Computed values

At the PBEsol level, ordered Mg0.5Cd0.5SiSb0.5P1.5 in P1, triclinic shows a formation energy of -0.2 eV/atom.
At the PBEsol level, ReFeB2 in Amm2 shows a formation energy of -0.3 eV/atom.
At the revTPSS level, RbRhSe2 in R-3m, rhombohedral shows a formation energy of -0.7 eV/atom.
At the r²SCAN-L level, ordered Ta0.5Nb0.5Bi in Pmm2, orthorhombic (remark: doubtful: it includes the strain energy of another functional's geometry) shows a formation energy of 0.5 eV/atom.
At the r²SCAN-L level, CaPdN in P4/mmm, tetragonal shows a formation energy of -0.6 eV/atom.
At the r²SCAN+rVV10 level, Cs3AuI2 in I4/mmm, tetragonal shows a formation energy of -1.4 eV/atom.
At the PBEsol level, Al3N2P in P3m1, trigonal shows a formation energy of -0.9 eV/atom.
According to r2SCAN, LiCd2GaS4 in I-42m, tetragonal has a formation energy of -1.0 eV/atom.
According to HSE06, HfNbSi in Ima2, orthorhombic (remark: doubtful: it includes the strain energy of another functional's geometry) has a formation energy of -0.8 eV/atom.
At the MACE-MPA-0 (machine-learned potential) level, Zr2VN3 in Immm, orthorhombic shows a formation energy of -1.4 eV/atom.
At the LDA level, Ag2O in Pnma, orthorhombic (remark: doubtful: it includes the strain energy of another functional's geometry) shows a formation energy of -0.1 eV/atom. In experiments on Ag2O (Pn-3m), the formation enthalpy is -31 kJ/mol (298 K, Kubaschewski thermochemical tables).
According to PBEsol, TaNi6Ga in P4/mmm, tetragonal has a formation energy of -0.4 eV/atom.